{"compound": "ZrCrIr6", "space_group": "#123", "system": "cell parameters taken from TaCrIr6", "method": "r²SCAN", "density of electronic states g(E) within roughly 0.2 eV on either side of the Fermi level [states/eV per atom]": 0.698, "spin polarisation near the Fermi level [%]": 24.06, "highest spin magnetic moment among all atomic sites [μ_B]": 2.263}
{"compound": "Ga2Si2Se7", "space_group": "#12", "method": "SCAN", "calculated lowest direct band-gap energy E_dir [eV]": 0.548}
{"compound": "GdAg2In", "space_group": "P4/mmm", "system": "P4/mmm order with 67% unlike pairs", "method": "PET-OMat-S (machine-learned potential)", "volume [Å³ per atom]": 22.9, "measured": "GdAg2In (Fm-3m): volume 21.12 Å³/atom (diffraction)"}
{"compound": "K2PbSnO4", "space_group": "#187", "method": "PBEsol", "electron effective mass [m0]": 0.62}
{"compound": "ordered MgTe0.2Se0.8", "space_group": "#71", "method": "PBEsol", "remark": "doubtful", "electron effective mass [m0]": 0.28}
{"compound": "In3Al3Se2Te4", "space_group": "#8", "system": "under biaxial strain of +1% in the (001) plane", "method": "rev-vdW-DF2", "strain-induced change in total energy [meV atom⁻¹]": 0.979, "average in-plane stress (σ_xx + σ_yy)/2 (tensile > 0) [GPa]": 0.492}
{"compound": "MnPt2Ni3", "space_group": "Pmmm", "system": "at 4 GPa", "method": "LDA", "density of electronic states g(E) within roughly 0.2 eV on either side of the Fermi level [states/eV per atom]": 1.706, "spin polarisation near the Fermi level [%]": 9.33, "highest spin magnetic moment among all atomic sites [μ_B]": 2.947}
{"compound": "NaScBi2O6", "space_group": "#146", "method": "PBEsol", "formation energy from the elements [eV/atom]": -1.83}
{"compound": "Nb5IrGa2", "space_group": "I4/mmm", "method": "r²SCAN", "density of electronic states g(E) within roughly 0.2 eV on either side of the Fermi level [states/eV per atom]": 0.902}
{"compound": "Mg2HgSe2Te", "space_group": "Cmc21", "method": "LMBJ", "harmonic mean of the directional hole effective masses [m0]": 0.681}
{"compound": "L12 TiPd3", "system": "-3.6% strain applied along the [111] axis", "method": "PBEsol", "volume [Å³ per atom]": 14.2, "measured": "unstrained TiPd3 (Pm-3m): volume 13.94 Å³/atom (diffraction)"}
{"compound": "RuCoPbO6", "space_group": "#149", "system": "-1.5% strain applied along the [0001] axis", "method": "r²SCAN", "volume [Å³ per atom]": 11.9}